Simulation summary

formula  space group  system  method  remark  result  experimental value
cubic Ce1 Ni4 Zr1  F-43m  uniaxial strain ε = +3% along [111]  GGA-PBEsol  -  a 7.009 Å; calculated density 8.998 g/cm3; ⟨dNN⟩ 2.594 Å; distance from cerium to the closest atom in its first coordination shell 2.874 Å; longest Ce bond length in the first coordination shell 3.070 Å; average lateral strain -0.844 %  -
RuCo3  P-6m2  -  WC  doubtful: it includes the strain energy of another functional's geometry  formation enthalpy 0.15 eV atom⁻¹  -
WMoS4  Pm  +1% biaxial strain in the (001) plane  HSE06@PBE  -  calculated minimum direct band gap 2.121 eV  unstrained Mo0.5W0.5S2 (alloy, P63/mmc): smallest direct gap = 1.86 eV (300 K, A exciton transition energy, exciton binding not added)
orthorhombic Ir1 O4 Ta1  Pmmm  -  PET-OMat-S (machine-learned potential)  -  softest optical mode frequency at q = 0 (negative if unstable) 37.74 cm-1  -
Mn2Al2PbGe  P4mm  -  PW91  doubtful: it includes the strain energy of another functional's geometry  formation enthalpy 0.07 eV atom⁻¹  -
cubic Nb1 W1  Pm-3m  at a pressure of 4 GPa  LAK  -  electronic DOS in a window of about ±0.2 eV centered on the Fermi energy 0.682 states/eV per atom; ⟨vF⟩ 7.102 10⁵ m/s  -
tetragonal Al2 Nb1 O12 Pb4 Ta1  I4/mmm  -  HSE06@PBE  -  calculated Eg 2.74 eV  -
monoclinic Mn1 P1 S3  C2/m  -  LDA+U  -  V/N 19.4 A^3/atom  -
rhombohedral Al2 P1 Sb1  R3m  at a pressure of 6 GPa  r2SCAN meta-GGA  -  V/N 23.0 A^3/atom  -
cubic In4 Pt1  Im-3m  -  r2SCAN meta-GGA  -  V/N 25.2 A^3/atom  -
TiVSe2Te2  -  sheet  GGA-PBEsol  -  a 3.504 Å; b 6.049 Å; ⟨dNN⟩ 2.557 Å; thickness between the outermost atoms 3.320 Å; distance from titanium to the closest atom in its first coordination shell 2.488 Å; longest Ti bond length in the first coordination shell 2.766 Å  -
TaWTe8  P422  -1.5% uniaxial strain along [001]  r2SCAN meta-GGA  -  calculated Eg 0.00 eV  -
monoclinic Au1 Li1 Na6 S4  C2/m  -  PET-MAD-S 1.6 (machine-learned potential)  -  softest optical mode frequency at q = 0 (negative if unstable) -33.81 cm-1  -
orthorhombic Au1 F4 In1  Cmmm  -  r2SCAN+D3(BJ)-ATM  -  V/N 16.8 A^3/atom  -
orthorhombic Al2 B1 Ga1 Sb4  Pmm2  -  GGA-PBEsol  -  bulk elastic modulus 61 GPa  -
hexagonal Cu1 Ni1  P-6m2  -  GGA-PBE  -  V/N 11.5 A^3/atom  -
tetragonal O6 Ru1 Sr2 Zr1  P4/mcc  -  MS2  -  magnetization M 0.20 Bohr magnetons per atom  -
monoclinic Pt1 S3 Se3 Sn2  Cm  +1.6% (001) biaxial strain  DFT-LDA  -  calculated minimum direct band gap 1.106 eV  -
rhombohedral Cd2 Cl1 I3  R-3m  -  vdW-DF-cx  -  softest optical mode frequency at q = 0 (negative if unstable) 42.62 cm-1  -
trigonal Ga1 In1 O6 Sc2  P-3m1  -  GW (G0W0@PBE)  -  calculated Eg 3.46 eV  -
monoclinic Ge1 Si1  P21/m  +1.2% (001) biaxial strain  CHGNet 0.3.0 (machine-learned potential)  without LO-TO splitting  highest optical phonon frequency at Γ 346 cm-1  Si0.5Ge0.5 (diamond-type random alloy, Fd-3m): highest zone-centre phonon = 490 cm⁻¹ (film, 300 K, Raman scattering)
trigonal Li1 O1 Rb1 S1  P3m1  -  HSE06@PBE  -  calculated Eg 2.08 eV  -
tetragonal Ag3 Au2 Zn3  P4mm  -  PET-MAD-S 1.6 (machine-learned potential)  -  softest optical mode frequency at q = 0 (negative if unstable) 60.24 cm-1  -
trigonal Al3 As2 B3 N4  P3m1  -  TPSS  -  electronic DOS in a window of about ±0.4 eV centered on the Fermi energy 0.127 states/eV per atom  -